Compound  Symmetry  Case  Theory  Remark  Volume [Å³/atom]  experiment
GeSn5N8  F-43m  -  PBEsol  -  12.7  -
TiNiFe2Ir2Al2  P-4m2  -  PBEsol  not the ground state  12.6  -
FeS  P63/mmc  -  r²SCAN  -  12.2  FeS (P-62c): volume = 15.08 Å³/atom (294 K, diffraction)
chromium(III) chloride (CrCl₃)  Pm3̄m, no. 221  -  LAK  not the ground state  26.6  CrCl3 (P3212): volume = 22.60 Å³/atom (diffraction)
zinc-blende Sn₀.₅Ge₀.₅  -  -  PBEsol  -  28.6  -
AgCu  P4/mmm, no. 123  uniaxially strained by -2.25% along [110]  LDA  -  13.5  -
Ti₃PtB₄  Pmmm, no. 47  -  PBEsol  -  10.1  -
V15Fe  Cmmm  at 4 GPa  PBEsol  -  12.5  -
GdNi4Ga2Al  R-3m  -  HSE06  -  14.5  -
rutile MgF2  P42/mnm  -3% biaxial strain in the (001) plane  optB88-vdW  -  10.8  unstrained MgF2 (P42/mnm): volume = 10.73 Å³/atom (diffraction)
Gd₃HfO  P4̄m2, no. 115  -  PBEsol  -  21.9  -
δ-AuSn  P6₃/mmc, no. 194  uniaxially strained by +1.5% along [0001]  r²SCAN  -  23.1  unstrained AuSn (P63/mmc): volume = 22.35 Å³/atom (diffraction)
C₂H₆N₁₀S₂  P1̄, no. 2  at 1.5 GPa  PBEsol+D3(BJ)  -  9.5  -
C₈H₁₈N₂O₄  C2/m, no. 12  at 2 GPa  HSE06+D3(BJ)  -  7.4  C8H18N2O4 (C2/m) at ambient pressure: volume = 8.38 Å³/atom (298 K, diffraction)
BaCdSb₂  P4/nmm, no. 129  -  MACE-MPA-0 (machine-learned potential)  -  33.0  -
IrPtRh₄Ni₂Al₈  Imm2, no. 44  -  r²SCAN  -  13.1  -
YCuSi  P4/nmm  at 3 GPa  optB88-vdW  -  18.0  YCuSi (P63/mmc) at ambient pressure: volume = 18.49 Å³/atom (diffraction)
Pd₃PtNi₆  Pm, no. 6  Pm configuration, 54% heteroatomic pairs  EAM (force field)  -  12.6  -
CaGa₂SSe₃  P1, no. 1  -  r²SCAN  -  26.0  -
TaMo₃S₈  Imm2, no. 44  -  GFN1-xTB (tight binding)  doubtful: it relaxed to a cell whose proportions differ from the given one's by over 8%  17.4  -
Hf₂Zr₂N₃  R3m, no. 160  -  PET-MAD-S 1.6 (machine-learned potential)  -  13.6  -
Tl4S5Te  I4/m  -  PBEsol  -  24.1  -
Mn₆Si  R3̄m, no. 166  -  SevenNet-l3i5 (machine-learned potential)  -  11.1  -
Y₅Mo₂O₁₂  C2/m, no. 12  uniaxially strained by +3% along [100]  r²SCAN  -  13.4  unstrained Y5Mo2O12 (C2/m): volume = 13.10 Å³/atom (diffraction)